DFT results

| Crystal | Symmetry | System | Theory | Remark | Result | observed |
|---|---|---|---|---|---|---|
| Ti2MoSi6 | C222 | (001) surface, 19.6 Å film | DFT (LDA) | - | work function 4.02 eV | - |
| HoS (holmium monosulfide) | Fm-3m | (1 1 0) slab, slab thickness = 3.9 Å | DFT-HSE06 | - | largest spin moment on one atom 3.020 μB | - |
| Li8PbO6 (octalithium plumbate) | R-3 | neutral Li_{i} defect, simulation box of 30 atoms | DFT-PBEsol | doubtful: the result may have an error that comes from the set-up or the analysis | largest shift of a host atom 1.897 Å | - |
| Sc3AlInN5 | Cm | - | PET-MAD-S 1.6 (machine-learned potential) | - | volume 11.0 Å³ per atom | - |
| Cd3MnTe4 | Pmm2 | I_{Te} defect (next to 3 Cd and 1 Mn), 1/16 substitution | DFT (LDA) | doubtful: it includes the strain energy of another functional's geometry | substitution energy 0.46 eV | - |
| B4C (boron carbide) | Cm | - | PBE0@PBE | - | calculated band gap 4.45 eV | B4C (rhombohedral, R-3m): band gap = 2.1 eV (298 K, listed as direct) |
| CsCl-type RuTi | - | - | DFT-PBEsol | - | lattice constant a 3.047 Å; density 8.746 g/cm³; mean distance to the nearest neighbour 2.638 Å; shortest distance between two atoms 2.638 Å | a = 3.06 Å (CsCl type) |
| SrCaTi2O6 | I-42m | - | MACE-MPA-0 (machine-learned potential) | - | volume 11.9 Å³ per atom | - |
| Ge (germanium) | Ia-3 | neutral V_{Ge} defect, 32-site supercell, all Δμ = 0 relative to the elemental phases | DFT-PBEsol | - | defect formation energy 1.04 eV | Ge (Fd-3m): vacancy formation energy = 192.9 kJ/mol |
| ordered Cd0.5Zn0.5O | P3m1 | neutral V_{O} defect (next to 4 Zn), simulation box of 32 atoms | DFT-PBE | - | mean outward shift of the defect site's first shell of neighbours -0.040 Å; largest shift of a host atom 0.296 Å | - |
| rock-salt indium arsenide | - | - | DFT-PBE | - | volume 23.8 Å³ per atom | InAs (F-43m): volume = 27.79 Å³/atom (diffraction) |
| CoNiSi2 | Pmn21 | (0 1 0) slab, slab thickness = 5.1 Å | WC | - | density of states within about 0.2 eV of the Fermi level 1.019 states/eV per atom | - |
| SnSi2Ge3 | I-4m2 | - | vdW-DF-C09 | - | calculated widest gap near the Fermi level 0.255 eV; calculated gap between filled and empty levels 0.255 eV | - |
| TaW2Mo2 | C2/m | - | rev-vdW-DF2 | doubtful: it includes the strain energy of another functional's geometry | energy of formation -0.07 eV per atom | - |
| GaAlTeO6 | P-421m | (1 0 0) slab, slab thickness = 4.6 Å | DFT-r2SCAN | - | calculated smallest direct gap 2.627 eV | - |
| rutile-type silica | - | (1 0 0) slab, slab thickness = 10.5 Å | revPBE | - | electron affinity 3.58 eV | SiO2 (amorphous): electron affinity = 0.9 eV (300 K, approximate) |